DFT results

Task: estimate the PET-MAD-S 1.6 (machine-learned potential) result for CdHgSSe (No. 25).
Answer: V/N 27.5 Å3/atom

Q: What does DFT (LDA) give for rock-salt SnS?
A: The V/N is 23.3 Å3/atom.
When it is measured, the volume is 24.39 Å³/atom (diffraction).

Q: What does PW91 give for rock-salt BAs?
A: The V/N is 12.6 Å3/atom.
When BAs (F-43m) is measured, the volume is 13.63 Å³/atom (diffraction).

Q: What does PET-OMAD-S (machine-learned potential) give for In$_6$Se$_7$ (No. 11) (ε_[100] = -1%, uniaxial)?
A: The V/N is 25.2 Å3/atom.
Experiment gives unstrained In6Se7 (P21) a volume of 25.55 Å³/atom (diffraction).

Task: estimate the DFT-PBE result for CuAl$_5$ (No. 123).
Answer: V/N 15.5 Å3/atom

Task: estimate the DFT-PBEsol result for CoCuAl$_5$ (No. 8) (ε_[010] = -1.2%, uniaxial).
Answer: V/N 14.1 Å3/atom

Q: What does DFT-PBEsol give for TiNb$_2$CN$_2$ (No. 156)?
A: The V/N is 10.3 Å3/atom.

Q: What does DFT-PBE give for NiSe (No. 225) ((001) in-plane biaxial strain of +0.5%)?
A: The V/N is 15.8 Å3/atom.
As measured, unstrained NiSe (P63/mmc) has a volume of 15.55 Å³/atom (diffraction).